formula & space group & theory & remark & volume [Å³ per atom] & expt. \\
\hline
MnP-type RhGe & - & PBEsol & - & 15 & volume 15.01 Å³/atom (diffraction) \\
ScU$_3$Co$_6$Ge$_2$ & P3m1, trigonal & PBEsol & - & 14 & - \\
In$_5$Sb$_3$S$_3$ & Pmm2, orthorhombic & HSE06 & - & 33 & - \\
VCo$_5$ & Cmmm, orthorhombic & MACE-MPA-0 (machine-learned potential) & - & 11 & - \\
TlIn$_3$Cu$_2$Cl$_4$Br$_4$ & Amm2, orthorhombic & PET-OMAD-S (machine-learned potential) & - & 25 & - \\
CoMnS$_3$ & P2$_1$/m, monoclinic & PBEsol & - & 14 & - \\
Cd$_3$Zn$_2$Te$_5$ & I$\bar{4}$m2, tetragonal & HSE06 & - & 33 & - \\
triclinic IrTe$_2$ & P$\bar{1}$, triclinic & r²SCAN & - & 25 & IrTe2 (C2): volume 23.77 Å³/atom (100 K, diffraction) \\
ScV$_3$O$_6$ & R3, rhombohedral & r²SCAN & - & 10 & - \\
MgCdZnTe$_3$ & Imm2, orthorhombic & PBEsol & - & 32 & - \\
InGa$_6$P$_2$N$_2$Sb$_3$ & Cm, monoclinic & PBEsol & - & 21 & - \\
Cd2Ga8Sb8TeS & Pm & r²SCAN & - & 29 & - \\
SrLa3Mg2 & P4/mmm & PBEsol & - & 34 & - \\
VTeI & P2$_1$/m, monoclinic & PET-OMat-S+D3(BJ) (machine-learned potential) & - & 27 & - \\
PbB$_2$Se$_4$ & I422, tetragonal & r²SCAN & - & 22 & - \\
Ag$_3$AuSn & Cm, monoclinic & r²SCAN & - & 19 & - \\
MgTiAu$_4$ & P4/mmm, tetragonal & PBEsol & - & 17 & - \\
Fr2PdSb & Amm2 & PBEsol & - & 41 & - \\
Ta2Pt & I4/mmm & r²SCAN & - & 17 & - \\
SrH$_2$S$_2$ & P$\bar{3}$m1, trigonal & r2SCAN+D3(BJ) & - & 22 & - \\
Sr2YSbO6 & R-3 & r2SCAN+D3(BJ)-ATM & - & 14 & - \\
CrCl$_2$I & Cmcm, orthorhombic & rVV10 & not the ground state & 28 & - \\
Nb2Pt & P4/nmm & PBEsol & - & 17 & - \\
MnP-type VS & - & r²SCAN & - & 14 & volume 14.11 Å³/atom (diffraction) \\